DFT results

2H-BaMnO$_{3}$ (P6$_{3}$/mmc) by DFT-LDA (remark: not the ground state) → maximum site-projected spin moment 2.575 μ_B [measured: ordered moment 1.31 μB (for Mn, 1.7 K, neutron powder diffraction)]
NiClBr, two-dimensional (2D) nanosheet, bilayer, 180° twist, Cl on top of Br by DFT-LDA → maximum site-projected spin moment 1.333 μ_B, binding energy per unit area between the two layers 0.104 J/m²
VTeSe, two-dimensional (2D) nanosheet by HSE → maximum site-projected spin moment 1.302 μ_B
CoBr2, sheet, two layers, parallel, Br over Co by vdW-DF2 → maximum site-projected spin moment 2.504 μ_B, binding energy per unit area between the two layers 0.272 J/m²